Compound & Space group & Method & Calculated band gap [eV] & experiment \\
\hline
beryllium silicate (Be$_2$SiO$_4$) & Pmn2$_1$ & HSE06 & 8.12 & Be2SiO4 (R-3): band gap = 8.5 eV (single crystal, 300 K, estimate from VUV reflection and luminescence excitation spectra) \\
(C$_2$H$_6$)(CH$_4$)(HCl)$_2$(PBrF$_2$) & P1 & HSE06 & 6.17 & - \\